At the r2SCAN+rVV10 level, cubic CsBeCl₃ [Pm3̄m, cubic] shows an atomic volume of 21.9 Å³/atom.
According to r²SCAN, cubic ZnS₂ [Pa3̄, cubic] has an enthalpy of formation of -0.51 eV atom⁻¹.
At the HSE06 level, Dion–Jacobson CsBa₂Ta₃O₁₀ shows a total magnetic moment per atom of 0.00 μB per atom.
According to r2SCAN+U, Ac2CoFeO6 [C2/m] has a mass per unit volume of 9.13 g/cm^3 and a decomposition energy ΔE_d (compound minus competing phases) of -6 meV per atom.
At the r²SCAN level, monoclinic CaGa₂SiO₆ [C2, monoclinic] shows a conduction-band density of states effective mass of 0.39 mₑ, a m*_e along the lightest axis of 0.37 mₑ, a largest principal value of the conduction-band effective mass tensor of 0.41 mₑ, a vertical energy gap from the conduction band edge to the next band up of 3.07 eV, a hole density-of-states effective mass of 5.59 mₑ and a minimum eigenvalue of the hole effective-mass tensor of 4.19 mₑ.
According to r²SCAN, monoclinic CaGeP₂Se₆ [P2₁, monoclinic] has a total magnetic moment per atom of 0.00 μB per atom.
According to r²SCAN, tetragonal Mg₄In₄Sn [I4/mmm, tetragonal] has an atomic volume of 23.3 Å³/atom.
At the HSE06 level, trigonal K₃Na(SO₄)₂ [P3̄m1, trigonal] shows an atomic volume of 14.9 Å³/atom. Measurements on it find a volume of 14.59 Å³/atom (diffraction).
According to HSE06, monoclinic NaZnNb₃O₉ [Cc, monoclinic] has a theoretical E_g (direct) of 3.85 eV.
At the r²SCAN level, tetragonal CaAlBS₄ [I4̄, tetragonal] shows an atomic volume of 19.6 Å³/atom.
According to r²SCAN, monoclinic HgGa₂Te₄ [Pc, monoclinic] has a mass per unit volume of 6.16 g/cm^3, a decomposition energy ΔE_d (compound minus competing phases) of 6 meV per atom and an energy of cohesion of 2.54 eV atom⁻¹. Measurements on HgGa2Te4 (tetragonal defect chalcopyrite type, I-4) find a density of 6.42 g/cm³ (directly measured density).
At the r²SCAN level, monoclinic LiZn₄P₃ [Cm, monoclinic] shows a hole effective mass in the heaviest direction of 0.59 mₑ, an energy separation to the next band at the valence band maximum of 0.03 eV, a minimum interband spacing to the next-higher band over near-edge electron states of 1.34 eV, a minimum VB1–VB2 splitting over states near the VBM of 0.01 eV and an average effective mass of the heavier carrier of 0.38 mₑ.
At the r²SCAN level, rhombohedral Cu₃ZnS₈ [R3̄, rhombohedral] shows a mass per unit volume of 4.30 g/cm^3, a decomposition energy ΔE_d (compound minus competing phases) of 57 meV per atom, an energy of cohesion of 3.32 eV atom⁻¹ and a density of states at the Fermi energy of 0.46 per eV per atom.
According to r2SCAN+rVV10, tetragonal HfAl₇ [P4/mmm, tetragonal] has a mass per unit volume of 4.66 g/cm^3, a decomposition energy ΔE_d (compound minus competing phases) of 28 meV per atom, an energy of cohesion of 4.30 eV atom⁻¹ and a density of states at the Fermi energy of 0.39 per eV per atom.
At the phonons alone in PBEsol, at 300 K level, V2GaC [P63/mmc] shows an electron mean free path λ (300 K) of 6.8 nm.
According to r2SCAN+rVV10, orthorhombic NaWO₂N [Pmc2₁, orthorhombic] has a mass per unit volume of 7.24 g/cm^3 and an energy of cohesion of 5.76 eV atom⁻¹.
According to r²SCAN, orthorhombic K₂PtSe₂ [Immm, orthorhombic] has an atomic volume of 27.1 Å³/atom.
According to HSE06, orthorhombic K₃NaGe₄ [Cmcm, orthorhombic] has a theoretical E_g (direct) of 1.73 eV.
At the HSE06+D3 level, trigonal Bi₃TeI₇ [P3m1, trigonal] shows a theoretical electronic band gap of 2.41 eV.
At the r2SCAN+rVV10 level, RbBiMo2O8 [C2/c] shows a mass per unit volume of 5.05 g/cm^3, a decomposition energy ΔE_d (compound minus competing phases) of 25 meV per atom and an energy of cohesion of 5.25 eV atom⁻¹.
According to HSE06, trigonal LiNb₃I₈ [P3m1, trigonal] has a theoretical E_g (direct) of 1.57 eV.
According to r²SCAN, tetragonal Pt₂ZnIn₂Sn [P4̄m2, tetragonal] has a mass per unit volume of 10.73 g/cm^3, a decomposition energy ΔE_d (compound minus competing phases) of 25 meV per atom, an energy of cohesion of 4.02 eV atom⁻¹ and a density of states at the Fermi energy of 0.36 per eV per atom.
According to r²SCAN, trigonal LiPd₂H₂ [P3̄m1, trigonal] has an atomic volume of 9.8 Å³/atom.
At the r²SCAN level, trigonal LiYCu₂As₂ [P3̄m1, trigonal] (nonmagnetic calculation) shows a theoretical electronic band gap of 0.00 eV.